Computed values

According to PBE, monoclinic ErB3O6 [No. 4] has a bulk modulus K of 111 GPa.

At the r2SCAN level, FeB-type YNi shows a bulk modulus K of 82 GPa.

At the r2SCAN level, orthorhombic BeClF [Pna2$_{1}$] shows a formation energy per atom of -2.55 eV per atom.

According to r2SCAN, rhombohedral YHfN$_{2}$ [R$\bar{3}$m] has a magnetization M of 0.00 μ_B/atom.

According to r²SCAN+rVV10, Na4TlI3Br2 [C2/m] has a volumetric mass density of 4.29 g/cm³, an E$_{hull}$ (compound itself excluded from the hull) of 45 meV per atom and an E$_{coh}$ of 2.83 eV per atom.

According to r²SCAN+rVV10, monoclinic NiBO$_{3}$ [C2/c] has a formation energy per atom of -1.80 eV per atom.

At the r²SCAN+D4 level, monoclinic SiH$_{2}$F$_{2}$·H$_{2}$O [P2$_{1}$] shows a volume per atom of 11.9 Å³/atom.

According to r2SCAN, Li4TiO4 [Fmm2] has a formation energy per atom of -2.54 eV per atom.

At the r2SCAN level, tetragonal TiMo$_{2}$B$_{2}$ [P4/mbm] shows a magnetization M of 0.00 μ_B/atom.

According to r2SCAN, CsCdH3 [Pm-3m] has a volumetric mass density of 5.20 g/cm³, an E$_{hull}$ (compound itself excluded from the hull) of 124 meV per atom, an E$_{coh}$ of 1.81 eV per atom and a DOS(E$_{F}$) of 0.06 per eV per atom.

At the r²SCAN+rVV10 level, monoclinic Tl$_{2}$MnO$_{4}$ [C2/m] shows a magnetization M of 0.00 μ_B/atom.

At the PBE level, beta-K$_{2}$CO$_{3}$ shows a magnetization M of 0.00 μ_B/atom.

According to r2SCAN, rock-salt ZrN [Fm$\bar{3}$m] has a magnetization M of 0.00 μ_B/atom.

At the r2SCAN level, Rb2Mn6CuP5 [I4mm] shows a magnetization M of 0.00 μ_B/atom.

At the r2SCAN level, Be2U2TiN5 [C2/m] shows a formation energy per atom of -1.49 eV per atom.

According to r²SCAN+rVV10 fit to orders, mean field, rhombohedral VOBr [R$\bar{3}$m] (transition: Curie) has a Curie temperature T$_{C}$ in the mean-field approximation (energy-mapping method) of 46 K.

As measured, FeMoO4 (phase not stated) has a formation enthalpy of -257 kcal/mol (298 K). At the r2SCAN level, tetragonal iron(II) molybdate [I41/a] shows a formation energy per atom of -1.82 eV per atom.

Experimentally, Na2BO2(OH) (Pnma) has a volume of 10.67 Å³/atom (diffraction). At the r2SCAN level, Na2BO2(OH) [Pnma] shows a volume per atom of 10.4 Å³/atom.

According to r²SCAN+rVV10, Mn2NI [Pna21] has a max. atomic moment of 3.66 μ_B, a net magnetization of 0.00 T and a ferromagnetic stabilization energy relative to the lowest competing magnetic order of -255 meV per magnetic atom.

According to r2SCAN, AgTaO2(TeO3) [C2/m] has a formation energy per atom of -1.75 eV per atom.

At the r²SCAN+rVV10 level, trigonal NiTa$_{2}$Se$_{4}$ [P3m1] shows a volumetric mass density of 8.88 g/cm³, an E$_{coh}$ of 5.37 eV per atom and a DOS(E$_{F}$) of 0.665 per eV per atom.

At the r2SCAN level, tetragonal Gd$_{3}$Nb$_{2}$N$_{6}$ [I4/mmm] shows a formation energy per atom of -1.49 eV per atom.

In the lab, CrO3 (Ama2) shows an optical gap of 2.0 eV (crystalline). According to r²SCAN+U+rVV10, triclinic CrO$_{3}$ [P$\bar{1}$] has a computed band gap of 0.51 eV.

Experimentally, C4O2S4 (P21/c) has a volume of 17.27 Å³/atom (293 K, diffraction). According to HSE06+D3, C4O2S4 [P21/c] has a volume per atom of 16.5 Å³/atom.